formula	space group	case	method	remark	volume [A^3/atom]	experiment
ordered In2.5Ga0.5S4	I-4	-	PET-OMAD-S (machine-learned potential)	-	23.1	-
ordered Mg0.5Zn1.5Ag	P6/mmm	-	PET-OMat-S (machine-learned potential)	-	17.7	-
Sn2PbSi5	P-42m	-	DFT-HSE06	-	25.6	-
NaBiS2	R3m	-	PET-OMAD-S (machine-learned potential)	-	24.0	-
BaAg2AlS4	I222	-	DFT-PBEsol	-	22.0	-
TaTiNb4Si4	P4/m	(001) in-plane biaxial strain of +1%	SevenNet-0 (machine-learned potential)	-	16.1	-
Al2BP3	P3m1	-	PBEsol+D3	-	17.4	-
Ba2HgAuAs2	P-6m2	-	vdW-DF-C09	doubtful: it relaxed to a cell whose proportions differ from the given one's by over 8%	27.8	-
Ta2Ru3Al	P4/mmm	-	mBEEF	-	14.6	-
Ni3PdAg	C2/c	-	EAM (force field)	-	13.4	-
HfMoGa	I4mm	-	HSE12s+SOC	-	17.2	-
chalcopyrite MgSiP2	-	+2% uniaxial deformation along [100]	DFT-PBEsol	-	20.8	unstrained MgSiP2 (I-42d): volume 20.65 Å³/atom (diffraction)
Hf3NbCN3	Pm-3m	-	SOGGA	-	11.3	-
SnGe2	P-3m1	(0001) in-plane biaxial strain of +0.5%	GFN1-xTB (tight binding)	-	27.2	-
MgAg2SnS4	P-42m	-	SevenNet-l3i5 (machine-learned potential)	-	24.6	-
body-centered cubic SF6	-	external pressure of 4 GPa	DFT (LDA)	-	11.0	SF6 (C2/m) at ambient pressure: volume 12.64 Å³/atom (diffraction)
BaPt2As	I-42d	-	DFT-PBEsol	-	27.0	-
HfRh2Ga	I4/mmm	-	HISS	-	15.1	-
MgCuAl	Imma	external pressure of 10 GPa	PET-OMAD-S (machine-learned potential)	-	14.0	-
CsErS2	R-3m	-	SevenNet-0 (machine-learned potential)	-	29.0	-
GeSb2S4	R-3m	-	DFT (LDA)	-	21.6	-
Y2SeS2	C2/c	-	vdW-DF3-opt1	-	26.3	-
AcCuTeO6	P312	-	DFT-HSE06	-	13.8	-
Ag5AlF8	C2/m	-	DFT-r2SCAN	-	14.8	-
Ruddlesden-Popper Ba4Pb3O10	-	-	SOGGA	-	16.3	-
ordered Ba0.5Sr0.5Al2O4	P-31m	-	r2SCAN+D3(BJ)-ATM	-	13.5	-
ordered W0.75Mo0.25	P4/nmm	-	r2SCAN+SOC	-	15.8	-
ScNiC2	Amm2	-	SevenNet-l3i5 (machine-learned potential)	-	10.7	-
ordered AgGa0.5Al0.5Se2	I-42m	-	PET-OMAD-S+D3(BJ) (machine-learned potential)	-	23.4	-
HgSe	Pnma	(100) in-plane biaxial strain of -0.75%	DFT (LDA)	-	24.8	unstrained HgSe (F-43m): volume 28.07 Å³/atom (diffraction)
Ta4ZrTi3Si4	C2/m	-	DFT-r2SCAN	-	16.1	-
o-HfO2	Pca21	(100) in-plane biaxial strain of -2%	PET-OMAD-S (machine-learned potential)	-	10.6	unstrained HfO2 (P21/c): volume 11.53 Å³/atom (diffraction)